| crystal | symmetry | system | functional | remark | result | observed |
|---|---|---|---|---|---|---|
| spinel tin(IV) nitride | - | - | PBE0 | - | aggregate shear modulus 112 GPa; orientation-averaged Young's modulus 284 GPa; polycrystalline Poisson's ratio ν 0.263; C11 299 GPa; C12 149 GPa; C13 149 GPa | shear modulus 64 GPa (γ, spinel, nanoindentation) |
| tetragonal PtHg₂ intermetallic | P4/mmm | - | SCAN | - | atomic volume 21.9 A^3/atom | volume 21.33 Å³/atom (diffraction) |
| Dy2O3 | Ia-3 | on the r2SCAN structure | r2SCAN0 | 4f levels left out | theoretical band gap E_g 6.51 eV | band gap 4.8 eV |
| kotoite-type nickel orthoborate | - | - | r2SCAN+rVV10 | - | atomic volume 8.9 A^3/atom | volume 9.07 Å³/atom (diffraction) |
| EuTiO3 | Pm-3m | - | HSE06+D3 | - | heat of formation -3.36 eV/atom | - |
| β-KBiSe₂ | - | - | vdW-DF-cx | - | a 4.248 Å; unit-cell edge length c 22.964 Å | a = 4.264, c = 23.029 Å (298 K, synchrotron powder diffraction) |
| kyawthuite (bismuth antimonate) | C2/c | - | PBEsol, harmonic, on the crystal relaxed again in that | - | highest Γ phonon frequency (with NAC) 734 1/cm | - |
| chalcopyrite-type zinc tin antimonide | - | - | r2SCAN+D4 | - | a 6.286 Å; unit-cell edge length c 12.616 Å | a = 6.284, c = 12.556 Å (295 K, powder XRD) |